Simulation summary

monoclinic MnSb2S4 (C2/m) by r2SCAN+rVV10 -> largest atomic moment 4.31 μB, magnetisation 0.00 T, lead of parallel spins over the best other order -15 meV per magnetic atom
Ni23B6 (Fm-3m) by r2SCAN -> largest atomic moment 1.03 μB, magnetisation 0.00 T, size of the spin polarisation at Fermi level 0.00 %, lead of parallel spins over the best other order -18 meV per magnetic atom
Rb2GdScO4 (P2/m) by HSE06 -> largest atomic moment 6.87 μB, magnetisation 0.00 T, lead of parallel spins over the best other order -1 meV per magnetic atom
AgCu4ZnO8 (I-4m2) by r2SCAN -> largest atomic moment 0.93 μB, magnetisation 0.00 T, size of the spin polarisation at Fermi level 0.00 %, lead of parallel spins over the best other order -26 meV per magnetic atom
Mn2Ti2F15 (P2_1) by r2SCAN+U+rVV10 (remark: the magnetic order is undecided) -> largest atomic moment 3.26 μB, magnetisation 0.29 T, lead of parallel spins over the best other order 0.0 meV per magnetic atom
Co13Ir2 (P-1) by r2SCAN -> largest atomic moment 2.02 μB, magnetisation 1.78 T, size of the spin polarisation at Fermi level 60 %, lead of parallel spins over the best other order 55 meV per magnetic atom
ZnMn3Sc8O16 (P-4m2) by HSE06 -> largest atomic moment 4.14 μB, magnetisation 0.00 T, lead of parallel spins over the best other order -5 meV per magnetic atom
Co5Au2Ga2 (I4/mmm) by r2SCAN (remark: the magnetic order is undecided) -> largest atomic moment 2.19 μB, magnetisation 0.82 T, size of the spin polarisation at Fermi level 35 %, lead of parallel spins over the best other order 1 meV per magnetic atom
Gd4NiGe3O13 (P6_3) by r2SCAN (remark: the magnetic order is undecided) -> largest atomic moment 6.91 μB, magnetisation 0.00 T, lead of parallel spins over the best other order 0.0 meV per magnetic atom
Mn5Rh4Au4Sn (Pmmn) by r2SCAN (remark: the magnetic order is undecided) -> largest atomic moment 4.10 μB, magnetisation 1.22 T, size of the spin polarisation at Fermi level 2 %
Cu7Al2O10 (C2/m) by PBEsol (remark: the magnetic order is undecided) -> largest atomic moment 0.36 μB, magnetisation 0.04 T, size of the spin polarisation at Fermi level 2 %, lead of parallel spins over the best other order -3 meV per magnetic atom
CuMg15O16 (I4/mmm) by r2SCAN+U (remark: the magnetic order is undecided) -> largest atomic moment 0.72 μB, magnetisation 0.04 T, lead of parallel spins over the best other order 0.0 meV per magnetic atom
EuTi16Ge15O48 (R3) by r2SCAN+U+rVV10 (remark: the magnetic order is undecided) -> largest atomic moment 6.56 μB, magnetisation 0.07 T, lead of parallel spins over the best other order 0.0 meV per magnetic atom
Ca2MnAsN (P4/mmm) by r2SCAN -> largest atomic moment 3.56 μB, magnetisation 0.00 T, lead of parallel spins over the best other order -256 meV per magnetic atom
Fe2AlB2 (P4/mbm) by r2SCAN -> largest atomic moment 1.57 μB, magnetisation 0.79 T, size of the spin polarisation at Fermi level 86 %, lead of parallel spins over the best other order 20 meV per magnetic atom; vs experimental value: Fe2AlB2 (Cmmm): saturation moment per atom 0.48 μB (2 K, saturation magnetisation); Fe2AlB2 (Cmmm): ordered moment 1.22 μB (for Fe, 5 K, SQUID saturation magnetization per Fe atom)
MoZnGa2Al12Sb16 (I-42m) by r2SCAN+rVV10 (remark: the magnetic order is undecided) -> largest atomic moment 1.61 μB, magnetisation 0.03 T, lead of parallel spins over the best other order -4 meV per magnetic atom
Ca3AuV12O32 (P1) by HSE06 (remark: the magnetic order is undecided) -> largest atomic moment 0.76 μB, magnetisation 0.05 T, lead of parallel spins over the best other order 0.0 meV per magnetic atom
W2MnB4 (Immm) by r2SCAN -> largest atomic moment 3.32 μB, magnetisation 0.00 T, size of the spin polarisation at Fermi level 0.00 %, lead of parallel spins over the best other order -107 meV per magnetic atom
FeTaW6Se16 (Amm2) by r2SCAN+rVV10 (remark: the magnetic order is undecided) -> largest atomic moment 2.56 μB, magnetisation 0.02 T, size of the spin polarisation at Fermi level 100 %, lead of parallel spins over the best other order 0.0 meV per magnetic atom
Ni5Ta11O32 (Cmmm) by r2SCAN (remark: the magnetic order is undecided) -> largest atomic moment 1.64 μB, magnetisation 0.19 T, size of the spin polarisation at Fermi level 100 %, lead of parallel spins over the best other order 1 meV per magnetic atom
LiBa7Ir8F48 (P1) by r2SCAN (remark: the magnetic order is undecided) -> largest atomic moment 0.66 μB, magnetisation 0.11 T, size of the spin polarisation at Fermi level 100 %, lead of parallel spins over the best other order 0.0 meV per magnetic atom
Cs2MnSe2 (Ibam) by r2SCAN+rVV10 -> largest atomic moment 4.21 μB, magnetisation 0.00 T, lead of parallel spins over the best other order -126 meV per magnetic atom
ScV2O4 (I4_1/amd) by r2SCAN -> largest atomic moment 1.80 μB, magnetisation 0.00 T, size of the spin polarisation at Fermi level 0.00 %, lead of parallel spins over the best other order -115 meV per magnetic atom
Mo3Ga3Ge2As (Fdd2) by r2SCAN+rVV10 (remark: the magnetic order is undecided) -> largest atomic moment 0.32 μB, magnetisation 0.10 T, size of the spin polarisation at Fermi level 14 %, lead of parallel spins over the best other order 2.4 meV per magnetic atom